Simulation summary

Task: estimate the MACE-MPA-0 (machine-learned potential) result for In5GaAs6 (space group Cm, No. 8).
Answer: atomic volume 28.7 Å^3/atom

Task: estimate the DFT (PBE) result for CaGeSi (space group R3m, No. 160).
Answer: atomic volume 23.4 Å^3/atom

Task: estimate the DFT-LDA result for Pt2Mo-type VNi2 (space group Immm).
Answer: atomic volume 10.7 Å^3/atom
Experiment gives it a volume of 11.57 Å³/atom (diffraction).

Task: estimate the r2SCAN+SOC result for GeScBiTe4 (space group I-4m2).
Answer: atomic volume 31.9 Å^3/atom

Task: estimate the SevenNet-l3i5 (machine-learned potential) result for PdIr3Co12 (space group P-6m2, No. 187).
Answer: atomic volume 12.2 Å^3/atom

Task: estimate the MACE-MPA-0 (machine-learned potential) result for Rh3Ni2 (space group C2/m, No. 12).
Answer: atomic volume 13.1 Å^3/atom

Q: What does PET-OMAD-S (machine-learned potential) give for Bi2O2Se (space group I4/mmm, No. 139)?
A: The atomic volume is 18.2 Å^3/atom.
Measurements on it find a volume of 18.49 Å³/atom (diffraction).

Q: What does r2SCAN+rVV10 give for Sn2PbS2Se (space group Cmcm, No. 63)?
A: The atomic volume is 25.7 Å^3/atom.